[MACE-MPA-0 (machine-learned potential)] Na3In3P2 (space group Pmmm, no. 47) (remark: without LO-TO splitting): top optical phonon = 347 cm⁻¹
[GGA-PBE] 4H-silicon carbide, (0001) biaxial strain, ε = +1.5% (remark: without LO-TO splitting): top optical phonon = 881 cm⁻¹ [experimental value: unstrained SiC (3-layer polytype, F-43m): highest zone-centre phonon = 795 cm⁻¹ (Raman)]
[GGA-PBE] Ag2Se (space group I4/mmm), +1% biaxial strain in the (001) plane, other dimensions held (remark: without LO-TO splitting): top optical phonon = 66 cm⁻¹
[GGA-PBE] Mg6Se5Te (space group P3m1, no. 156) (remark: without LO-TO splitting): top optical phonon = 316 cm⁻¹
[GFN1-xTB (tight binding)] NiSi2 (space group Fm-3m), -1.6% uniaxial strain along [001] (remark: without LO-TO splitting): top optical phonon = 212 cm⁻¹
[MACE-MPA-0 (machine-learned potential)] Ti3Ta3Al2C4 (space group P3m1, no. 156) (remark: without LO-TO splitting): top optical phonon = 638 cm⁻¹
[GGA-PBEsol] Ga2AlP3 (space group I-4m2, no. 119), (001) biaxial strain, ε = -0.75% (remark: without LO-TO splitting): top optical phonon = 450 cm⁻¹
[PBE+D3(BJ)] zinc-blende BP (space group F-43m), -0.5% uniaxial strain along [111] (remark: without LO-TO splitting): top optical phonon = 828 cm⁻¹ [experimental value: unstrained BP (zinc blende, F-43m): highest zone-centre phonon = 794 cm⁻¹ (300 K, Raman scattering)]
[PET-OMat-S (machine-learned potential)] Au3Cl2Br (space group Immm) (remark: without LO-TO splitting): top optical phonon = 156 cm⁻¹
[PBE+D3(BJ)] rock-salt LiCl (space group Fm-3m) (remark: without LO-TO splitting): top optical phonon = 225 cm⁻¹ [experimental value: LiCl (Fm-3m): highest zone-centre phonon = 201 cm⁻¹ (film, far-infrared transmission)]
[DFT-LDA] HfZrN2I2, two-dimensional crystal (remark: without LO-TO splitting): top optical phonon = 655 cm⁻¹
[r²SCAN] hafnium diselenide (HfSe2) (space group P21/c, no. 14), +2% (100) biaxial strain, out-of-plane dimension fixed (remark: without LO-TO splitting): top optical phonon = 235 cm⁻¹
[PW91] half-Heusler yttrium platinum bismuthide, uniaxial strain ∥ [001]: -0.8% (remark: without LO-TO splitting): top optical phonon = 157 cm⁻¹
[GFN1-xTB (tight binding)] 2H-germanium, uniaxial strain ∥ [11-20]: +2.4% (remark: without LO-TO splitting): top optical phonon = 229 cm⁻¹ [experimental value: unstrained Ge (4-layer polytype, P63/mmc): highest zone-centre phonon = 299 cm⁻¹ (powder, Raman)]
[CHGNet 0.3.0 (machine-learned potential)] InCu3O2 (space group R-3m, no. 166) (remark: without LO-TO splitting): top optical phonon = 490 cm⁻¹
[GGA-PBE] calcite-type zinc carbonate (remark: without LO-TO splitting): top optical phonon = 1370 cm⁻¹ [experimental value: highest zone-centre phonon = 1408 cm⁻¹ (powder, Raman)]
[GGA-PBEsol] W2MoSi6 (space group C2/m, no. 12) (remark: without LO-TO splitting): top optical phonon = 445 cm⁻¹
[GFN1-xTB (tight binding)] ordered Sn0.25Ge0.75 (space group P3m1, no. 156) (remark: without LO-TO splitting): top optical phonon = 249 cm⁻¹
[PET-OMat-S (machine-learned potential)] NiPd (space group P-6m2) (remark: without LO-TO splitting): top optical phonon = 245 cm⁻¹
[DFT-LDA] Au2Pb (space group Fd-3m, no. 227), (110) biaxial strain, ε = +3.6% (remark: without LO-TO splitting): top optical phonon = 201 cm⁻¹
[GGA-PBEsol] AlB2-type titanium diboride (remark: without LO-TO splitting): top optical phonon = 902 cm⁻¹
[GGA-PBE] fluorite-type strontium chloride (remark: without LO-TO splitting): top optical phonon = 172 cm⁻¹
[PET-OMat-S (machine-learned potential)] KCoO2 (space group I-42d) (remark: without LO-TO splitting): top optical phonon = 618 cm⁻¹
[r²SCAN] ScIn2YN4 (space group P3m1) (remark: without LO-TO splitting): top optical phonon = 635 cm⁻¹
[EAM (force field)] FePdPtNi (space group Pmmm, no. 47) (remark: without LO-TO splitting): top optical phonon = 254 cm⁻¹
[GGA-PBEsol] VMoN2 (space group P-3m1, no. 164), (0001) biaxial strain, ε = +3% (remark: without LO-TO splitting): top optical phonon = 606 cm⁻¹
[GGA-PBE] InBSbAs (space group R3m) (remark: without LO-TO splitting): top optical phonon = 676 cm⁻¹
[GGA-PBE] ordered Si0.5Ge0.5 (space group Pmma, no. 51), pressurized to 6 GPa (remark: without LO-TO splitting): top optical phonon = 509 cm⁻¹ [experimental value: Si0.5Ge0.5 (diamond-type random alloy, Fd-3m): highest zone-centre phonon = 490 cm⁻¹ (film, 300 K, Raman scattering)]
[GGA-PBEsol] TlAu3O2 (space group P-3m1, no. 164) (remark: without LO-TO splitting): top optical phonon = 550 cm⁻¹
[MACE-MPA-0 (machine-learned potential)] ordered W0.125Mo0.875N (space group P-6m2, no. 187) (remark: without LO-TO splitting): top optical phonon = 622 cm⁻¹
[PET-MAD-S 1.6 (machine-learned potential)] Sn3Sb5 (space group P4mm, no. 99) (remark: without LO-TO splitting): top optical phonon = 155 cm⁻¹
[MACE-MPA-0 (machine-learned potential)] ordered Ta1.5Nb1.5Zn2 (space group Amm2, no. 38) (remark: without LO-TO splitting): top optical phonon = 271 cm⁻¹